| crystal | space group | system | method | remark | result | measured |
|---|---|---|---|---|---|---|
| Ga2In4P3As3 | Cm, monoclinic | (001) plane strained biaxially by -1.5%, remaining dimensions unchanged | DFT (PBEsol) | - | mean distance to the nearest neighbour 2.469 Å; shortest distance from In to its first shell of neighbours 2.506 Å; longest distance from In to its first shell of neighbours 2.597 Å | - |
| Pb3SSe2 | C2/m, monoclinic | ε_biax = +2.4% in the (001) plane | DFT-LDA | - | volume 26.8 Å³ per atom | - |
| NbOCl3 | P-42_1m, tetragonal | ε_[100] = +2.4%, uniaxial | r2SCAN+D3(BJ) | doubtful: the differences between the cells may be largely numerical noise or rounding | mean electron effective mass 6.25 electron masses | - |
| ordered Zr0.5Ti0.5Si | P2_1/m, monoclinic | (010) plane strained biaxially by +1%, remaining dimensions unchanged | DFT (PBE) | - | mean distance to the nearest neighbour 2.565 Å; shortest distance from Si to its first shell of neighbours 2.439 Å; longest distance from Si to its first shell of neighbours 2.892 Å | - |
| Ti5C2N3 | R-3m | - | GFN1-xTB (tight binding) | without LO-TO splitting | highest zone-center phonon frequency 539 cm⁻¹ | - |
| chalcopyrite CuInSe2 | I-42d | +1.6% biaxial strain in the (100) plane | PET-OMat-S (machine-learned potential) | - | energy relative to the unstrained cell 2.133 meV/atom; mean in-plane stress, positive in tension 0.852 GPa | - |
| CuPt-ordered Ga2AsSb | R3m | - | revTPSS | doubtful | density of states within about 0.2 eV of the Fermi level 0.014 states/eV per atom | - |
| NdOCl | Cmme, orthorhombic | ε_[100] = +1%, uniaxial | DFT (PBE) | - | volume 18.7 Å³ per atom | unstrained NdOCl (P4/nmm): volume 18.25 Å³/atom (diffraction) |
| PbBa | Cmcm, orthorhombic | ε_biax = +0.8% in the (001) plane | DFT (PBEsol) | - | density of states within about 0.2 eV of the Fermi level 0.447 states/eV per atom; energy relative to the unstrained cell 0.922 meV/atom; mean in-plane stress, positive in tension 0.438 GPa | - |
| TiBaO3 | Pm-3m, cubic | in the unit cell of PbTiO3 | DFT-LDA | - | computed smallest direct gap 1.901 eV | unstrained TiBaO3 (Pm-3m): band gap 3.41 eV (thermal gap from high-temperature equilibrium conductivity (above 600 C), conductivity minimum vs PO2) |
| HfHgCu2S4 | I-42m, tetragonal | - | DFT (PBEsol) | doubtful | static dielectric constant 14.5 | - |
| Sn4S7Se | Cm | +1% uniaxial strain along [001] | PBE+D3(BJ) | - | longest distance from Se to its first shell of neighbours 2.710 Å; mean transverse strain -0.284 % | - |